Computed values

r²SCAN predicts that MnMoSe$_4$ [Cm] (remark: With all its spins parallel, the crystal lies 40 meV per spin above this order in r2SCAN+rVV10, which is far less than in the model. So its spins don't follow the model, and none of these values can be relied on) has an average on-site plus induced spin moment μ$_s$ per Mn of 2.45 μB and an average on-site plus induced spin moment μ$_s$ per Mo of 0.93 μB.
r²SCAN gives Ca4PdGa [C2/c] a partial DOS of Ca 3d states at E$_F$ per eV and Ca atom of 0.41, a partial DOS of Pd 4d states at E$_F$ per eV and Pd atom of 0.11, a partial DOS of Ga 4s states at E$_F$ per eV and Ga atom of 0.026 and a partial DOS of Ga 4p states at E$_F$ per eV and Ga atom of 0.84.
r²SCAN predicts that SrLaCrO$_4$ [I4mm] has a Néel temperature of 163 K, a mean-field ordering temperature of 394 K, a paramagnetic Curie–Weiss temperature of -404 K, a magnon band width of 70 meV and a highest magnon speed of 29 km s⁻¹.
r²SCAN predicts that Sr$_8$InGa$_2$ [C2/m] has a bulk modulus of 20 GPa.
r²SCAN predicts that NiRh$_5$Pt$_4$ [P4/mmm] has a colour parameter L* of 91, a CIE a* of 1, a CIELAB b* (+ yellow, − blue) of 2 and a CIELAB chroma C* of 3.
r²SCAN gives ZrNiGa5 [P4/mmm] a bare intraband plasma frequency ħω_p of 5.62 eV, a lowest unscreened intraband plasma energy over electric-field directions of 4.12 eV, a lowest-energy plasmon of 15.24 eV, a localised surface plasmon Q factor (−ε$_1$/ε$_2$) for 633 nm light of 0.07, an opaque-surface solar absorptance α$_{sol}$ of 37 % and a visible light transmission (VLT) through a 10 nm film of 20 %.
r²SCAN predicts that PdPtCuIn [I$\bar{4}$m2] has an average Bader volume per Pd atom of 16.3 Å³, an average Bader volume per Pt atom of 19.4 Å³, an average Bader volume per Cu atom of 11.6 Å³ and an average Bader volume per In atom of 14.0 Å³.
r²SCAN predicts that CaLaAgAl [F$\bar{4}$3m] has a ΔH$_f$ of -0.31 eV per atom.
r2SCAN+U predicts that NaCrPuO$_6$ [C2/c] has an atomic volume of 14.8 Å³/atom.
r²SCAN gives Sc$_2$CoRu$_5$B$_2$ [P4/mbm] a ΔH$_f$ of -0.48 eV per atom.
r²SCAN gives Sc$_2$CuSe [Cmcm] a spectral extent of optical hyperbolicity of 0.00 eV and an interband ε$_2$ averaged over 800–2500 nm of 29.
r2SCAN+U gives MgNb$_4$VO$_{12}$ [P1] a logarithmic derivative of the magnetic moment with respect to volume of 0.23 and an incompressibility K of 115 GPa.
r2SCAN+U predicts that AgMn$_6$(P$_3$O$_{10}$)(P$_2$O$_7$)$_2$ [P2$_1$/m] has an atomic volume of 11.8 Å³/atom. When it is measured, the volume is 12.21 Å³/atom (diffraction).
r²SCAN predicts that MoTeO$_6$ [R$\bar{3}$] has an atomic volume of 12.1 Å³/atom.
r²SCAN predicts that Ni$_{12}$CuZn$_3$ [P4/mmm] has a g(E$_F$) of 0.71 per eV per atom.
r²SCAN predicts that HfCu2Zn10 [Fmmm] has an optical reflectivity R at 450 nm of 55 %, an optical reflectivity R at 550 nm of 54 %, an optical reflectivity R at 633 nm of 56 % and an optical reflectivity R at 650 nm of 57 %.
r2SCAN+U+rVV10 gives Rb$_4$Mn$_3$SnCl$_{12}$ [Im$\bar{3}$m] an electron effective mass m$_n$* (density of states) of 3.4 mₑ, a conduction-band effective DOS at 300 K of 1.5e+20 cm^-3, an energy difference from the first conduction band to the next with the same spin of 0.00 eV, an effective hole mass of 2.2 mₑ, a hole density-of-states effective mass of 2.6 mₑ and a N$_V$ (300 K) of 1e+20 cm^-3.
r²SCAN gives Y$_3$UN$_4$ [I4/mmm] a magnetization M of 0.23 Bohr magnetons per atom.
HSE06 predicts that BaCaZnO$_3$ [Cmcm] has a computed band gap of 4.36 eV.
r2SCAN+U predicts that SrMgVF6 [P-31c] has a magnetization M of 0.33 Bohr magnetons per atom.
r²SCAN gives Ta$_4$Rh$_5$As$_5$ [I$\bar{4}$] a Ta 5d orbital occupancy per atom of 3.8, an occupied Ta 5d band center relative to the valence band maximum of -2.54 eV, a Rh 4d orbital occupancy per atom of 8.3, an occupied Rh 4d band center relative to the valence band maximum of -3.10 eV, an As 4s orbital occupancy per atom of 1.6 and an occupied As 4s band center relative to the valence band maximum of -11.34 eV.
r²SCAN gives La2RuAl3 [P63/mmc] an interband ε$_2$ at 3 eV of 18 and an interband ε$_2$ at 5 eV of 6.7.
HSE06 predicts that Tl$_2$MnUSe$_4$ [P2/m] has a computed band gap of 1.11 eV.
r²SCAN predicts that Zr$_2$Ni$_9$In [P4/mmm] has a product of resistivity and electron mean free path along the least favourable axis of 32.8 ×10⁻¹⁶ Ω m² and a spin polarization of the current of 6 %.